According to r²SCAN, Ca2(CO3)F2 (Pbcn, #60) has a volume of 12 Å³ per atom. Measurements on it find a volume of 11.82 Å³/atom (diffraction).
According to r²SCAN, YCdIn (P-3m1, #164) has a volume of 25 Å³ per atom.
At the r²SCAN level, LaAuSn2 (P21/m) shows a volume of 27 Å³ per atom.
According to r²SCAN, Chevrel-phase NaMo6Se8 has a volume of 21 Å³ per atom. Experimentally, it has a volume of 20.66 Å³/atom (300 K, diffraction).
According to r²SCAN+rVV10, NbW4 (C2/m, #12) has a volume of 16 Å³ per atom.
According to r²SCAN, V6CoNi (Pm-3, #200) has a volume of 12 Å³ per atom.
According to r²SCAN, Ti2SnN (P63/mmc, #194) has a volume of 14 Å³ per atom.
At the r²SCAN level, CaFe6Ga6 (Immm, #71) shows a volume of 14 Å³ per atom.
According to r²SCAN+U, vanadium dioxide(B) has a volume of 11 Å³ per atom. In experiments on it, the volume is 11.42 Å³/atom (diffraction).
According to r²SCAN, Cu3PO4 (copper(I) phosphate) (P-3m1, #164) has a volume of 11 Å³ per atom.
According to r²SCAN, Li2Pt2H5 (Imma) has a volume of 9 Å³ per atom.
At the r²SCAN level, Th2SbN2 (I4/mmm, #139) shows a volume of 23 Å³ per atom. In the lab, it shows a volume of 22.25 Å³/atom (diffraction).